Calculated properties

With r2SCAN-L, we obtain for rock-salt KCl (Fm-3m) (remark: without LO-TO splitting) a highest zone-center phonon of 149 cm-1. As measured, it has a highest zone-centre phonon of 145.4 cm⁻¹.